First-principles data

rutile NbO$_2$ [P4$_2$/mnm]
functional: PBEsol
volume: 12 Å³ per atom
measured: NbO2 (I41/a): volume = 11.68 Å³/atom (diffraction)

orthorhombic PtSi, at 1.5 GPa
functional: PBEsol
volume: 15 Å³ per atom
measured: PtSi (Pnma) at ambient pressure: volume = 14.79 Å³/atom (diffraction)